Calculated properties

Q: What does DFT-r2SCAN give for Ta2WRu (space group P4/mmm)?
A: The bulk elastic modulus is 266 GPa.

Q: What does DFT-PBEsol give for tetragonal In2GaPSb2 (space group I-4m2)?
A: The bulk elastic modulus is 52 GPa.

Q: What does PET-OMAD-S (machine-learned potential) give for AlB2-type HfB2 (under 5 GPa pressure)?
A: The bulk elastic modulus is 240 GPa.
As measured, HfB2 (P6/mmm) at ambient pressure has a bulk modulus of 222 GPa.

Q: What does DFT-PBEsol give for cubic intermetallic Cu3Sn (space group Pm-3m)?
A: The bulk elastic modulus is 130 GPa.
Experiment gives Cu3Sn (Pmmn) a bulk modulus of 113.8 GPa (ultrasonic pulse-echo).

Task: estimate the DFT-PBEsol result for cubic lithium nickel silicide LiNi2Si (space group Fm-3m).
Answer: bulk elastic modulus 165 GPa

Task: estimate the DFT-PBEsol result for L12 LaPd3 (space group Pm-3m).
Answer: bulk elastic modulus 132 GPa

Q: What does AM05 give for CsCl-type TiRu?
A: The bulk elastic modulus is 234 GPa.

Q: What does DFT-PBEsol give for wurtzite ZnS (space group P63mc) (under biaxial strain of -1% in the (0001) plane)?
A: The bulk elastic modulus is 84 GPa.
When unstrained ZnS (P63mc) is measured, the bulk modulus is 76.4 GPa (single crystal).

Q: What does DFT-PBEsol give for Cu3Au-type ScPt3?
A: The bulk elastic modulus is 229 GPa.

Q: What does PET-OMAD-S (machine-learned potential) give for wurtzite BP?
A: The bulk elastic modulus is 162 GPa.
As measured, BP (zinc blende, F-43m) has a bulk modulus of 173 GPa (elastic measurements).

Q: What does DFT-PBEsol give for trigonal beryllium zinc sulfide BeZn2S3 (space group P3m1)?
A: The bulk elastic modulus is 83 GPa.

Task: estimate the PET-OMAD-S (machine-learned potential) result for tetragonal YPO4.
Answer: bulk elastic modulus 143 GPa
When it is measured, the bulk modulus is 149 GPa (zircon, 300 K, synchrotron powder XRD).

Task: estimate the DFT-PBEsol result for epsilon-ZrH2 (space group I4/mmm).
Answer: bulk elastic modulus 141 GPa
As measured, it has a bulk modulus of 119 GPa (body-centred tetragonal, powder, synchrotron X-ray diffraction in diamond anvil cell).

Q: What does DFT-PBEsol give for trigonal Ga3P2N (space group P3m1)?
A: The bulk elastic modulus is 99 GPa.

Task: estimate the DFT-PBEsol result for hexagonal YSeH (space group P-6m2) (+1.6% [11-20] uniaxial strain).
Answer: bulk elastic modulus 87 GPa

Q: What does PET-MAD-S 1.6 (machine-learned potential) give for trigonal Zr4Al2CN (space group P-3m1)?
A: The bulk elastic modulus is 124 GPa.

Task: estimate the DFT-PBE result for B2 RhAl.
Answer: bulk elastic modulus 196 GPa

Task: estimate the DFT-PBEsol result for rhombohedral scandium aluminum nitride ScAlN2 (space group R-3m).
Answer: bulk elastic modulus 233 GPa

Task: estimate the DFT-PBEsol result for cubic intermetallic Mo3Ag (space group Pm-3m).
Answer: bulk elastic modulus 245 GPa

Task: estimate the MACE-MPA-0+D3(BJ) (machine-learned potential) result for B1 MgS.
Answer: bulk elastic modulus 87 GPa
In experiments on it, the bulk modulus is 78.9 GPa.

Q: What does DFT-PBEsol give for α-quartz SiO2?
A: The bulk elastic modulus is 30 GPa.
As measured, it has a bulk modulus of 37 GPa (quartz, adiabatic).

Task: estimate the DFT-PBEsol result for rhombohedral cadmium zinc selenide CdZnSe2 (space group R3m).
Answer: bulk elastic modulus 57 GPa

Q: What does DFT-PBEsol give for rhombohedral indium aluminum nitride InAlN2 (space group R-3m)?
A: The bulk elastic modulus is 215 GPa.

Q: What does DFT-PBEsol give for TaWMoC2 (space group R3m)?
A: The bulk elastic modulus is 313 GPa.